First-principles data

- Cu₃SiO₄ (I4̄2m, No. 121): HSE06 hybrid DFT calculated direct gap Eg^dir 0.64 eV
- rock-salt ZrB: r2SCAN meta-GGA magnetic moment 0.00 μ_B/atom
- KAg₃F₆ (Cmmm, No. 65): r2SCAN meta-GGA formation energy per atom -1.63 eV atom⁻¹
- LiPN2 (I-42d): the RPA on formation and cohesion (on r2SCAN's orbitals) RPA atomization energy per atom 4.43 eV atom⁻¹, ΔEf^RPA -0.85 eV atom⁻¹
- Bi₃InSe₆ (R3m, No. 160): r2SCAN+rVV10 average volume per atom 28.1 Å3/atom
- Ga₃AlN₄(230) surface (Pmn2₁, No. 31): r2SCAN meta-GGA surface energy per unit area 2.06 J/m^2
- FeCo₄In₅ (P4/mmm, No. 123): r2SCAN meta-GGA bulk modulus B 102 GPa
- Ca2RhIrO6 (C2/m): r2SCAN+DMFT at 600 K percentage of magnetic-ion-derived states at the poorer edge of the DMFT gap Eg, reported as 0 if Eg is zero or set by a wide band 0.00 %
- Nb₅Ga₃ (I4/mcm, No. 140): r2SCAN meta-GGA average volume per atom 16.8 Å3/atom [expt.: volume 16.78 Å³/atom (diffraction)]
- low-pressure Mg₃BN₃: diffusion Monte Carlo on cohesion (with LDA's fixed nodes, against r2SCAN+rVV10) DMC correction to E_coh -0.14 eV atom⁻¹
- chalcopyrite-type BeSiP₂: r2SCAN meta-GGA average volume per atom 16.7 Å3/atom
- Co₂CuGe₂(001) surface (Pmma, No. 51): r2SCAN meta-GGA surface energy per unit area 1.59 J/m^2
- Cr₄AlGeC₂ (P6̄m2, No. 187), double counting: fixed, bands: r2scan, kelvin: 600: r2SCAN+DMFT at 600 K with a fixed double counting percentage of magnetic-ion-derived states at the poorer edge of the DMFT gap Eg, reported as 0 if Eg is zero or set by a wide band 0.00 %
- MoFeSi (Pnma, No. 62): r2SCAN meta-GGA bulk modulus B 207 GPa
- Li₂CdO₂ (P3̄m1, No. 164): r2SCAN meta-GGA average volume per atom 10.1 Å3/atom
- MgAl₂SiN₄ (Pc, No. 7): diffusion Monte Carlo on cohesion (with LDA's fixed nodes, against r2SCAN) DMC correction to E_coh 0.02 eV atom⁻¹